At the DFT (r2SCAN) level, Ga5Ge2Bi (space group P21/c) shows a volume per atom of 23.7 Å³/atom.
At the DFT (r2SCAN) level, YAlO3 (yttrium orthoaluminate) (space group Cmcm, orthorhombic) shows a volume per atom of 10.2 Å³/atom. When YAlO3 (P63/mmc) is measured, the volume is 12.34 Å³/atom (diffraction).
According to r2SCAN+U, LiMgZnCoMn2O8 (space group Pmn2_1, orthorhombic) has a volume per atom of 9.8 Å³/atom.
According to r2SCAN+rVV10, TiRuS3 (space group P-1, triclinic) has a volume per atom of 16.7 Å³/atom.
According to r2SCANh, 2H-LiNbS2 (space group P63/mmc) has a volume per atom of 15.7 Å³/atom. Experimentally, it has a volume of 15.49 Å³/atom (diffraction).
According to DFT (r2SCAN), FeSi3 (space group Cmce, orthorhombic) has a volume per atom of 13.1 Å³/atom.
At the r2SCAN+rVV10 level, Cu3ScO3 (space group C2221) shows a volume per atom of 12.1 Å³/atom.
At the r2SCAN+rVV10 level, TcClF3 (space group P2_1/c, monoclinic) shows a volume per atom of 16.8 Å³/atom.